Computed values

With r²SCAN, we obtain for SrTiF6 in R-3 a bulk modulus B of 3 GPa.
With GGA-PBEsol, we obtain for V2IrB in Cmcm a bulk modulus B of 274 GPa.
Calculations on SrFe4O7 in P63/m with r2SCAN+U yield a bulk modulus B of 129 GPa.
Calculations on GeO in P21/c with r2SCAN+rVV10 yield a bulk modulus B of 26 GPa.
Calculations on Y2Mg2RhIr4Zn3 in Pm with r²SCAN yield a bulk modulus B of 153 GPa.
Calculations on Cr5Co11Ga8 in P-42m with r²SCAN yield a bulk modulus B of 166 GPa.
With r²SCAN, we obtain for Hf2TaC2N in P-3m1 a bulk modulus B of 286 GPa.
With r²SCAN, we obtain for Zr12Ti3MnRu8O4 in R-3m a bulk modulus B of 193 GPa.
Calculations on Mg2Be9Si2 in I4/mcm with r²SCAN yield a bulk modulus B of 98 GPa.
Calculations on Zn2Fe3In6VO18 in P-62m with r2SCAN+U yield a bulk modulus B of 180 GPa.
Calculations on Bi4Fe2O9 in P-421c with r2SCAN+U yield a bulk modulus B of 72 GPa.
Calculations on MgCoCu in P-4m2 with r²SCAN yield a bulk modulus B of 109 GPa.
With r²SCAN, we obtain for SrNdCrRuO6 in P21 a bulk modulus B of 178 GPa.
Calculations on TaCo3B2 in P21/m with r²SCAN yield a bulk modulus B of 271 GPa.
Calculations on high-temperature clinoenstatite (MgSiO3) in C2/c (no spin) with r2SCAN+U+rVV10 yield a bulk modulus B of 125 GPa. In the lab, MgSiO3 (clinoenstatite HP-C2/c) shows a bulk modulus of 104 GPa (high-pressure phase).
With r²SCAN, we obtain for ZnAl2Se4 in C2/m a bulk modulus B of 45 GPa. As measured, ZnAl2Se4 (defect chalcopyrite, I-4) has a bulk modulus of 43.7 GPa (second-order Birch-Murnaghan fit, high-pressure X-ray diffraction).
With r2SCAN+rVV10, we obtain for ZnTe a bulk modulus B of 52 GPa. Measurements on ZnTe (F-43m) find a bulk modulus of 51 GPa.
Calculations on Ni9Cu3Ge10Si2 in Pm with r2SCAN+rVV10 yield a bulk modulus B of 132 GPa.
Calculations on CuZn2FeO4 in P-3m1 with r²SCAN yield a bulk modulus B of 155 GPa.
Calculations on Li3MnAl2NbO7 in R3m with r2SCAN+U yield a bulk modulus B of 150 GPa.
With r²SCAN, we obtain for Ca2Co3RuGa3Ge in Pmm2 a bulk modulus B of 87 GPa.
With r²SCAN, we obtain for Mn11Pb2As6 in P-3m1 a bulk modulus B of 61 GPa.
Calculations on ScNiBe2 in R-3m with r²SCAN yield a bulk modulus B of 122 GPa.
Calculations on Pt2MnAl in I4/mmm with r²SCAN yield a bulk modulus B of 197 GPa.